According to r2SCAN, MgO2Zn (P3m1) has a lowest zone-center optical phonon frequency (negative if imaginary) of 134.7 1/cm, a mean high-frequency relative permittivity of 3.434 and a directionally averaged long-wavelength refractive index of 1.853.

According to r2SCAN, AlAsIn2Sb2 (P3m1) ((0001) biaxial strain, ε = +2.4%) has a lowest zone-center optical phonon frequency (negative if imaginary) of 34.60 1/cm.

According to PBEsol, C2SiZr (R3m) (ε_[0001] = -0.8%, uniaxial) has a lowest zone-center optical phonon frequency (negative if imaginary) of 128.9 1/cm.

At the PBEsol level, BrCsF (I4/mmm) shows a lowest zone-center optical phonon frequency (negative if imaginary) of 35.38 1/cm, a mean high-frequency relative permittivity of 2.984, a directionally averaged long-wavelength refractive index of 1.727 and a linear birefringence (e-ray index minus o-ray index) of 0.437.

At the LDA level, NiW3 (Fm-3m) shows a lowest zone-center optical phonon frequency (negative if imaginary) of 103.7 1/cm.

According to EAM (force field), ruthenium metal ((10-10) biaxial strain, ε = -1.5%) has a lowest zone-center optical phonon frequency (negative if imaginary) of 128.2 1/cm.

At the r2SCAN+D3(BJ) level, Al2LaO6Y (R32) (ε_[11-20] = +3.6%, uniaxial) (remark: doubtful: the cells may differ in a second way, such as a distortion that only some of them made, so their differences needn't come from the stated change) shows a lowest zone-center optical phonon frequency (negative if imaginary) of -73.88 1/cm and a mean high-frequency relative permittivity of 4.149.

According to r2SCAN, ThGeO4 (I41/amd) (-2% uniaxial strain along [100]) has a lowest zone-center optical phonon frequency (negative if imaginary) of 93.32 1/cm, a mean high-frequency relative permittivity of 3.733 and a directionally averaged long-wavelength refractive index of 1.932. Measurements on unstrained ThGeO4 (I41/amd) find a refractive index of 1.954 (at 589 nm, along c, polarizing microscope).